Benchmark for PS (C2/c)

Volume: calculated: rVV10 23.38 Å³/atom; vdW-DF-C09 21.09 Å³/atom; DFT-LDA 20.6 Å³/atom; HSE06+D3 24.82 Å³/atom; r²SCAN+D3(BJ) 23.06 Å³/atom | lab: 23.57 Å³/atom (diffraction)
Density: calculated: HSE06+D3 2.109 g/cm³ | lab: 2.22 g/cm³ (α, 290 K, monoclinic); 2.26 g/cm³ (α)